Calculated properties

Gd1 O3 Ta1 (No. 38) by DFT-HSE06 -> formation energy -3.1 eV per atom
Ba5Bi6 (Fdd2) by r2SCAN+rVV10 -> formation energy -1.0 eV per atom
Ca1 K1 S3 Si1 (No. 12) by DFT-HSE06 -> formation energy -1.5 eV per atom
Cu1 Ni6 O12 (No. 141) by DFT-r2SCAN -> formation energy -0.9 eV per atom
CaDy16ZrSe9S18 (P1) by DFT-r2SCAN -> formation energy -2.3 eV per atom
Ti4N3 (Pm-3m) by DFT-r2SCAN -> formation energy -1.7 eV per atom
yttrium oxyfluoride (YOF) (No. 61) by DFT-r2SCAN -> formation energy -4.2 eV per atom [experimental value: YOF (R-3m): formation enthalpy = -1235 kJ/mol, or -4.266 eV/atom (powder, 298 K, oxide melt drop solution calorimetry)]
GaAl5 (P63/mmc) by DFT-r2SCAN -> formation energy 0.0 eV per atom
TlSn2Br5 (P21/c) by r2SCAN+rVV10 -> formation energy -0.9 eV per atom
ordered Ge₀.₇₅Si₀.₂₅S₂ (No. 115) by r2SCAN+rVV10 -> formation energy -0.5 eV per atom
N3 Ta2 Zn3 (No. 166) by DFT-r2SCAN -> formation energy -0.7 eV per atom
Sr3FeVReO9 (P3m1) by DFT-r2SCAN -> formation energy -2.6 eV per atom
Ag1 Cu7 (No. 225) by DFT-r2SCAN -> formation energy 0.1 eV per atom
MoS3 (Ama2) by r2SCAN+rVV10 -> formation energy -0.3 eV per atom [experimental value: MoS3 (phase not stated): formation enthalpy = -61.2 kcal/mol (298 K)]
Cl4 Cs2 Sn1 (No. 42) by r2SCAN+rVV10 -> formation energy -1.9 eV per atom
Cu2 Te2 V1 (No. 166) by HSE06+D3 -> formation energy -0.5 eV per atom